Calculated properties

compound, space group, system, functional, remark, calculated bandgap energy [eV], lab value
TiSi2O6, No. 5, -3% biaxial strain in the (001) plane, DFT-HSE06, -, 6.07, -
AsTaO4, No. 65, started as Cmmm, PBE0, -, 2.75, -
MgZnHf2O6, No. 146, -, DFT-HSE06, -, 6.46, -
Pt4GeSi3, No. 6, on the lattice of Ni4GeSi3, DFT (LDA), -, 0.00, -
L12 CdPt3, -, -, DFT-PBEsol, -, 0.00, -
GeS, -, freestanding sheet, HSEsol, -, 0.97, -
TiWSi4, No. 22, -, RPBE, -, 0.00, -
CoPt4Ni3Si8, No. 6, +2.4% uniaxial strain along [001], WC, -, 0.00, -
LuZn3PAs2, No. 187, "+1% uniaxial strain along [0001], other dimensions held", r²SCAN+D4, -, 1.19, -
MgZnO2, No. 156, +2% biaxial strain in the (0001) plane, GW (G0W0 from PBE), -, 3.34, "MgZnO2 (alloy, P63mc): band gap = 4.5 eV (film)"
Hf3ZrO8, Pmm2, +0.5% uniaxial strain along [001], DFT (LDA), -, 4.32, -
BaSnF6, No. 148, "+1.5% biaxial strain in the (0001) plane, other dimensions held", HSE06@PBE, -, 7.64, -
Sr2YInSe5, Cmc21, -, HSE06@PBE, -, 2.17, -
rocksalt ZnO, -, -, DFT-PBEsol, -, 0.66, "ZnO (wurtzite, P63mc): band gap = 3.38 eV"
GeSb2Te4, -, "freestanding sheet, +1% uniaxial strain in its plane, at right angles to a shortest lattice vector", LDA (VWN), -, 0.21, -
Mg3ZnO4, No. 65, -1.2% biaxial strain in the (001) plane, DFT-PBEsol, -, 3.41, -
In3GaP4, No. 38, +3.38% shear strain between [100] and [010], DFT-PBE, -, 0.55, "In0.75Ga0.25P (P63mc): band gap = 1.6 eV (nanostructure, 10 K, photoluminescence assigned to band-to-band emission)"
CoNiSn2, No. 51, -, DFT-PBEsol, -, 0.00, -
CO2, No. 154, at 2.5 GPa, HSE06@PBE, -, 8.60, -
Ga4AsSb3, No. 65, -, DFT-PBEsol, doubtful: it relaxed to a cell whose proportions differ from the given one's by over 8%, 0.00, "GaAs0.25Sb0.75 (alloy, F-43m): band gap = 0.68 eV (polycrystal, 300 K, optical)"
ZrTi2Nb2N5, No. 160, -2.4% uniaxial strain along [0001], LAK, -, 0.00, -
MnSnTe3, No. 146, -, DFT-r2SCAN, -, 0.00, -
YF3, No. 221, started as Pm-3m, DFT-HSE06, -, 9.27, -
Mg3GeO4, No. 8, -, vdW-DF, -, 2.18, -
In2TeSe, No. 160, at 4 GPa, r²SCAN+D3(BJ), -, 0.65, -
MgAl4ZrN6, No. 8, -, PBE0@PBE, -, 5.50, -
Zr2CN, No. 166, -, LAK, -, 0.00, -
Cd2SeTe, No. 156, +2.4% biaxial strain in the (0001) plane, HSE06@PBE, -, 0.83, -
Ge2Ga2Se5, P-3m1, -, WC, -, 0.00, -
TaNbO5, No. 65, -, DFT-PBE, -, 1.32, -
AlB3N2P2, No. 25, -, r²SCAN+rVV10, -, 0.73, -
SnPtS4, No. 10, -, HSE06@PBE, -, 1.28, -